Computed values

At the PBE level, K2LuAgI6 (Fm-3m) shows a computed minimum direct energy gap of 2.279 eV. At the PBEsol level, Cu1 W1 (P4/nmm) shows a mass per unit volume of 14.81 g/cm^3, a mean nearest-neighbour distance of 2.571 Å, a unit-cell edge length a of 3.176 Å, a c-axis lattice parameter of 5.500 Å and a ⟨d⟩ from the W site to its 14 NNs of 2.822 Å. In the lab, CuRhO2 (R-3m) shows a volume of 11.71 Å³/atom (diffraction). At the PET-OMAD-S (machine-learned potential) level, 3R-CuRhO₂ shows a cell volume per atom of 11.5 A^3/atom. At the WC level, Li2HfVO4 (P4/mmm) shows a magnetization M of 0.23 μ_B/atom. According to r2SCAN, Hf3 Mo1 N2 (Imm2) (remark: doubtful: it includes the strain energy of another functional's geometry) has a formation enthalpy of -1.13 eV per atom. According to PBEsol, C3 Hf2 N1 Zr2 (R3̄m) (biaxially strained by -3.6% in the (0001) plane) has a strain perpendicular to the (0001) plane of 2.044 %. According to HSE03, ordered In₀.₆Ga₀.₄P (I4̄m2) ([100] axis strained by +2.4%, remaining dimensions unchanged) has a computed minimum direct energy gap of 1.146 eV. According to r2SCAN, GeSi5N8 (I-4) (+4.5% biaxial strain in the (100) plane) has a c-axis lattice parameter of 6.825 Å, a mass per unit volume of 3.755 g/cm^3, a mean nearest-neighbour distance of 1.768 Å, a minimum first-shell distance around N of 1.748 Å, a longest N bond length in the first coordination shell of 1.871 Å and a strain perpendicular to the (100) plane of -4.276 %. According to LDA, Al3 As1 P1 Sb1 (P3m1) (biaxially strained by -3% in the (0001) plane) has a cell volume per atom of 22.7 A^3/atom. According to PBEsol, Ga2AlAs3 (Imm2) (+1.6% uniaxial strain along [010], other dimensions held) has a directional harmonic mean hole mass ⟨1/mh*⟩⁻¹ of 0.086 m0. At the PBE level, Ga2AlPAs2 (P3m1) (+0.5% biaxial strain in the (0001) plane) shows a unit-cell edge length a of 4.025 Å, a c-axis lattice parameter of 9.778 Å, a mass per unit volume of 4.204 g/cm^3, a mean nearest-neighbour distance of 2.437 Å, a minimum first-shell distance around Ga of 2.442 Å and a longest Ga bond length in the first coordination shell of 2.486 Å. According to LDA, manganese difluoride (P4₂/mnm) (same cell size and shape as FeF₂) has a magnetization M of 0.00 μ_B/atom. According to LDA, an ultrathin sheet of Mo1 O10 Si1 V2 (+1.5% in-plane uniaxial strain perpendicular to the shortest lattice vector) has a computed bandgap of 1.89 eV. According to PBEsol, ordered Mg₀.₇₅Zn₀.₂₅O (Pm3̄m) has a computed bandgap of 2.19 eV. At the LDA level, an ultrathin sheet of vanadium diselenide (remark: doubtful) shows a magnetization M of 0.00 μ_B/atom. At the MS2 level, ordered Si₀.₅Ge₀.₅ (P6̄m2) (biaxially strained by -1% in the (101̄0) plane) shows a cell volume per atom of 21.1 A^3/atom. At the optB88-vdW level, CaMgCd2Cl8 (P2/m) (+2.25% shear strain between [010] and [100]) shows a me* of 0.45 m0. According to PBEsol, Al1 C1 Hf1 Ta1 (P6₃mc) has an electronic DOS in a window of about ±0.4 eV centered on the Fermi energy of 0.289 states/eV per atom. At the PBE level, Mo1 Si6 Ta1 Zr1 (P2) shows a cell volume per atom of 14.9 A^3/atom. At the PBE+U level, Hf1 Mn1 O6 Sr2 (Fm3̄m) shows a formation enthalpy of -3.16 eV per atom. At the r2SCAN+D3(BJ) level, TbAl4 (Imma) shows a magnetization M of 1.19 μ_B/atom. According to HSE06, K2Ag2SeTe (P4mm) has a computed bandgap of 1.25 eV. According to PBE+U, BaVGe3O9 (P-6c2) has a largest local spin magnetic moment μ_spin of 1.000 μB. According to PBEsol, Ge7Si (Cm) has a cell volume per atom of 22.4 A^3/atom.